Simulation summary

PBE+D3 run on fcc strontium finished: C33 = 15.2 GPa, C44 = 15.5 GPa, C66 = 15.5 GPa; vs measured: C44 = 9.9 GPa (from measured phonon spectra)
AM05 run on HT-lithium cobaltate finished: C33 = 219 GPa, C44 = 58.2 GPa, C66 = 126 GPa
r2SCANh run on rutile magnesium difluoride finished: C33 = 212 GPa, C44 = 57.5 GPa, C66 = 104 GPa; vs measured: C33 = 201 GPa (single crystal), C44 = 55.2 GPa (single crystal, 298 K, ultrasonic pulse), C66 = 95.5 GPa (tetragonal, single crystal, 298 K)
MS2 run on orthorhombic PbAlO(BO3) (Pnma, no. 62) finished: C33 = 148 GPa, C44 = 90.7 GPa, C66 = 60.9 GPa
HSE06 run on alpha-zirconium finished: C33 = 180 GPa, C44 = 48.0 GPa, C66 = 55.0 GPa; vs measured: C33 = 164.8 GPa (hcp, single crystal, 298 K), C44 = 32 GPa (hexagonal, single crystal, 293 K), C66 = 35.5 GPa (α, single crystal)
optB86b-vdW run on scheelite-type BaMoO4 (I41/a) finished: C33 = 86.0 GPa, C44 = 28.7 GPa, C66 = 34.9 GPa
HSE06+D3 run on rhodochrosite (manganous carbonate) (R-3c, no. 167) (remark: D3 may have made this false) finished: C33 = 129 GPa, C44 = 44.9 GPa, C66 = 64.8 GPa; vs measured: C33 = 133 GPa (Brillouin scattering), C44 = 44.5 GPa (Brillouin scattering), C66 = 66 GPa (Brillouin scattering)
HSE06+D3 run on α-lithium iridate (C2/m, no. 12) finished: C33 = 215 GPa, C44 = 65.6 GPa, C66 = 73.7 GPa
HSEsol run on skutterudite cobalt triarsenide finished: C33 = 301 GPa, C44 = 97.7 GPa, C66 = 97.7 GPa
MS2 run on titanite-type CaSi2O5 finished: C33 = 372 GPa, C44 = 24.4 GPa, C66 = 94.1 GPa
r2SCAN run on β-gallia finished: C33 = 356 GPa, C44 = 54.5 GPa, C66 = 99.2 GPa
BLYP run on rock-salt strontium monotelluride (Fm-3m, no. 225) finished: C33 = 64.6 GPa, C44 = 15.6 GPa, C66 = 15.6 GPa